{"formula": "tetragonal TiTaC₂", "sg": "P4/mmm", "xc": "PBE", "V/N [A^3/atom]": 10.8}
{"formula": "hcp Tc", "sg": "P63/mmc", "xc": "PBEsol", "V/N [A^3/atom]": 14.0, "expt.": "volume 14.30 Å³/atom (diffraction)"}
{"formula": "trigonal InB₂P₂As", "sg": "P3m1", "xc": "revPBE+D3(BJ)", "V/N [A^3/atom]": 15.6}
{"formula": "TiCu2Al", "sg": "Fm-3m", "case": "at 16 GPa", "xc": "PBEsol", "V/N [A^3/atom]": 12.1, "expt.": "TiCu2Al (Fm-3m) at ambient pressure: volume 13.66 Å³/atom (diffraction)"}
{"formula": "cubic BAs", "xc": "GFN1-xTB (tight binding)", "V/N [A^3/atom]": 13.1, "expt.": "volume 13.63 Å³/atom (diffraction)"}
{"formula": "tetragonal PdAgMg₂Sb₂", "sg": "P-4m2", "xc": "PET-OMAD-S (machine-learned potential)", "V/N [A^3/atom]": 21.5}
{"formula": "TaMo", "sg": "Pm-3m", "xc": "r2SCAN", "V/N [A^3/atom]": 16.6}
{"formula": "rock salt SrTe", "case": "(110) in-plane biaxial strain of -1.2%", "xc": "SevenNet-0 (machine-learned potential)", "V/N [A^3/atom]": 37.6}
{"formula": "inverse perovskite InSc₃C", "xc": "PBEsol", "V/N [A^3/atom]": 18.3}
{"formula": "cubic ordered AlSb₀.₂₅P₀.₇₅", "sg": "P-43m", "xc": "PBEsol", "V/N [A^3/atom]": 22.4}
{"formula": "trigonal ScLu₂Mg₃", "sg": "P-3m1", "xc": "PET-OMAD-S (machine-learned potential)", "V/N [A^3/atom]": 24.0}
{"formula": "Ge", "xc": "GFN1-xTB (tight binding)", "V/N [A^3/atom]": 24.4, "expt.": "volume 22.63 Å³/atom (298 K, diffraction)"}
{"formula": "Rb", "sg": "I4/mmm", "xc": "SevenNet-0 (machine-learned potential)", "remark": "doubtful: the result may have an error that comes from the set-up or the analysis", "V/N [A^3/atom]": 102.5, "expt.": "Rb (Im-3m): volume 88.37 Å³/atom (77 K, diffraction)"}
{"formula": "rock-salt MgSe", "sg": "Fm-3m", "case": "at 4.5 GPa", "xc": "PBEsol", "V/N [A^3/atom]": 19.0}
{"formula": "nickeline (NiAs)", "sg": "P6₃/mmc", "case": "at 2 gigapascals", "xc": "PET-OMAD-S (machine-learned potential)", "V/N [A^3/atom]": 13.8, "expt.": "NiAs (P63/mmc) at ambient pressure: volume 14.07 Å³/atom (diffraction)"}
{"formula": "tetragonal Ga₂AlN₂P", "sg": "I-4m2", "xc": "SevenNet-0 (machine-learned potential)", "V/N [A^3/atom]": 14.2}
{"formula": "NaCl-type ScSb", "case": "(110) in-plane biaxial strain of +1%", "xc": "MACE-MPA-0 (machine-learned potential)", "V/N [A^3/atom]": 25.9, "expt.": "unstrained ScSb (Fm-3m): volume 25.05 Å³/atom (diffraction)"}
{"formula": "tetragonal ordered Cd₀.₅Zn₀.₅Se", "sg": "P-4m2", "case": "at 6 gigapascals", "xc": "PBEsol+D3", "V/N [A^3/atom]": 22.5}
{"formula": "collapsed tetragonal CaFe2As2", "sg": "I4/mmm", "xc": "PET-OMAD-S (machine-learned potential)", "V/N [A^3/atom]": 15.8}
{"formula": "Cs2TiCl6", "sg": "Fm-3m", "xc": "PET-OMAD-S (machine-learned potential)", "V/N [A^3/atom]": 29.3, "expt.": "volume 29.64 Å³/atom (diffraction)"}
{"formula": "zinc-blende ZnS", "sg": "F-43m", "case": "at 5 GPa", "xc": "PET-OMAD-S (machine-learned potential)", "V/N [A^3/atom]": 18.1, "expt.": "ZnS (F-43m) at ambient pressure: volume 19.09 Å³/atom (diffraction)"}
{"formula": "hexagonal ZnKAs", "sg": "P6₃/mmc", "xc": "PET-OMAD-S (machine-learned potential)", "V/N [A^3/atom]": 25.8, "expt.": "volume 26.43 Å³/atom (diffraction)"}
{"formula": "trigonal AlInPAs", "sg": "P3m1", "case": "(0001) in-plane biaxial strain of +1.5%", "xc": "GFN1-xTB (tight binding)", "V/N [A^3/atom]": 24.2}
{"formula": "cubic Li₂NaP", "sg": "Fm-3m", "xc": "PBEsol", "V/N [A^3/atom]": 14.9}